* Ba2CdCaSe4 in P2/m: r2SCAN meta-GGA volume 30.2 Å³ per atom
* SnHfSi2O8 in P2/m: N12 calculated band gap 2.32 eV
* CdSiN₂ in R-3m: r2SCAN+rVV10 density of states within about 0.2 eV of the Fermi level 0.168 states/eV per atom, mean Fermi velocity 2.257 10⁵ m/s
* zinc-blende InP in F-43m, +1.8% shear strain between [001] and [110]: vdW-DF-cx (remark: without LO-TO splitting) top optical phonon 299 cm⁻¹ [experiment: InP (F-43m): highest zone-centre phonon 304 cm⁻¹ (at room temperature, by Raman scattering, on a single crystal)]
* RhAsSe in P2₁3, under 20 GPa: GGA-PBEsol lowest optical phonon at the zone centre (negative if imaginary) 130.7 cm⁻¹, mean electronic relative permittivity 18.91, long-wavelength refractive index (mean over directions) 4.349, birefringence (extraordinary less ordinary index) 0.000
* ordered Mg₀.₅Cd₀.₅As₂ in F222: r2SCAN meta-GGA density 4.870 g/cm³, mean distance to the nearest neighbour 2.528 Å, mean distance from Cd to its 4 nearest neighbours 2.716 Å, mean distance from Mg to its 4 nearest neighbours 2.676 Å
* MgSn₅ in Cmmm: HSE06 hybrid DFT (remark: doubtful: it relaxed to a cell whose proportions differ from the given one's by over 8%) lowest optical phonon at the zone centre (negative if imaginary) 14.12 cm⁻¹
* AlN (aluminum nitride) in P6₃/mmc: N12 volume 8.2 Å³ per atom [experiment: AlN (P63mc): volume 10.43 Å³/atom (diffraction)]
* L12 Pd₃Sn in Pm-3m: r2SCAN meta-GGA lattice constant a 4.008 Å, density 11.30 g/cm³, mean distance to the nearest neighbour 2.834 Å, mean distance from Sn to its 12 nearest neighbours 2.834 Å [experiment: a = 3.976 Å (single crystal, powder X-ray diffraction)]
* La2GeSi in Pmc21: vdW-DF3-opt2 energy of formation -0.80 eV per atom
* wurtzite ZnO in P63mc, +1.5% shear strain between [1-100] and [11-20]: GGA-PBEsol calculated smallest direct gap 0.686 eV [experiment: unstrained ZnO (P63mc): band gap 3.2 eV (300 K)]
* CsBC in P-6m2: PBEsol+D3(BJ) energy of formation 0.60 eV per atom
* Y₂PdGe in Amm2: GGA-PBEsol lowest optical phonon at the zone centre (negative if imaginary) 92.32 cm⁻¹, electron-phonon coupling constant λ 0.278, electrons' mean free path at 300 K 5.617 nm
* ScCuSi in P6₃/mmc: r2SCAN meta-GGA energy of formation -0.67 eV per atom
* ordered W₀.₅Mo₀.₅Ge₀.₂₅Si₁.₇₅ in P4mm: SOGGA11 calculated band gap 0.00 eV
* NaIn₂I₃ in Immm: mBJ mean electron mass 0.46 electron masses
* Ca4MgTe5 in Immm, +2% biaxial strain in the (001) plane, other dimensions held: r2SCAN meta-GGA mean distance to the nearest neighbour 3.148 Å, shortest distance from Mg to its first shell of neighbours 3.062 Å, longest distance from Mg to its first shell of neighbours 3.228 Å
* IrSnSe₄ in C2/m: vdW-DF-cx energy of formation -0.30 eV per atom
* ordered In₀.₅Al₀.₅S in Ima2: HSE06 hybrid DFT calculated band gap 1.76 eV
* Rb₃Al₂GaBi₃H₃ in R3: GLLB-SC calculated smallest direct gap 0.955 eV
* Co4Ni4AsP3 in I4mm, at 10 GPa: r2SCAN meta-GGA calculated band gap 0.00 eV
* ZrAlC2 in P4/mmm: PET-OMAD-S (machine-learned potential) shear modulus (Hill average) 105.1 GPa, Young's modulus (Hill average) 267.2 GPa, elastic constant C11 384.9 GPa, elastic constant C12 117.0 GPa, elastic constant C13 103.4 GPa, elastic constant C33 341.8 GPa
* RbVF6 in R-3m: r2SCAN meta-GGA (remark: doubtful) mean electron mass 6.98 electron masses
* LiLuSTe in P3m1: HSE06 hybrid DFT (remark: without LO-TO splitting) top optical phonon 379 cm⁻¹